DFT results

Formula & Space group & System & lab value & Functional & Average volume per atom [Å^3/atom] \\
\hline
MoI2 & Cmce, no. 64 & - & volume = 34.64 Å³/atom (diffraction) & vdW-DF2 & 39.2 \\
CaMg2Bi2 & P-3m1, no. 164 & - & volume = 29.57 Å³/atom (173 K, diffraction) & HSEsol & 29.4 \\
BaNiF4 & Cmc21, no. 36 & - & volume = 14.59 Å³/atom (296 K, diffraction) & BLYP & 15.7 \\
cubic CaZrO3 & Pm-3m, no. 221 & - & volume = 12.99 Å³/atom (diffraction) & DFT-PBE & 14.2 \\
crednerite (CuMnO2) & - & - & volume = 11.38 Å³/atom (diffraction) & r²SCAN+U, at 300 K with vibrations & 11.7 \\
orthorhombic Ru2Si3 & - & - & volume = 13.45 Å³/atom (diffraction) & r²SCAN+D3 & 13.5 \\
rutile CrO2 & P42/mnm, no. 136 & - & volume = 9.50 Å³/atom (diffraction) & revPBE & 9.8 \\
chalcopyrite CdSnAs2 & - & - & - & revPBE+D3 & 27.8 \\
Cs2ZnGe3Se8 & P212121, no. 19 & - & volume = 30.14 Å³/atom (293 K, diffraction) & HSE06+D3 & 28.6 \\
NaCl-type SrO & - & - & volume = 17.01 Å³/atom (diffraction) & r²SCAN+D3 & 17.0 \\
KCu3S2 & C2/m & - & volume = 18.23 Å³/atom (diffraction) & DFT-PBE & 18.3 \\
RbAg2SbS4 & P3221, no. 154 & - & volume = 26.49 Å³/atom (diffraction) & vdW-DF3-opt2 & 26.4 \\
L12 ScPt3 & Pm-3m & - & volume = 15.50 Å³/atom (diffraction) & PET-OMATPES (a learned potential that was trained on r²SCAN), at its own relaxed structure and not DFT's & 15.8 \\
La2O2(SO4) & C2/c, no. 15 & - & - & r²SCAN+D3 & 13.6 \\
Sc5Pb3 & P63/mcm, no. 193 & - & volume = 23.90 Å³/atom (diffraction) & DFT-PBE & 24.6 \\
fluorite TbO2 & Fm-3m & 4f electrons in the valence & volume = 11.81 Å³/atom (diffraction) & DFT-HSE06 & 11.8 \\
tetragonal BaO2 & I4/mmm, no. 139 & - & volume = 16.52 Å³/atom (diffraction) & B3LYP & 17.2 \\
Ti2Ag & I4/mmm, no. 139 & - & - & SCAN & 16.9 \\
monoclinic LaVO4 & - & - & volume = 13.90 Å³/atom (293 K, diffraction) & PBE+D3 & 13.9 \\
wurtzite-stannite Cu2CdSiS4 & - & - & volume = 19.24 Å³/atom (diffraction) & r²SCAN+D4 & 18.9 \\
alpha-BeCl2 & Ibam, no. 72 & - & volume = 22.58 Å³/atom (diffraction) & vdW-DF2 & 23.0 \\
TlTaS3 & Pnma, no. 62 & - & volume = 22.97 Å³/atom (diffraction) & DFT-r2SCAN & 23.8 \\
paraelectric SbSI & Pnma & - & volume = 29.49 Å³/atom (diffraction) & optB86b-vdW & 29.7 \\
RhSn2 & I4/mcm, no. 140 & - & volume = 19.37 Å³/atom (diffraction) & B3LYP & 20.6 \\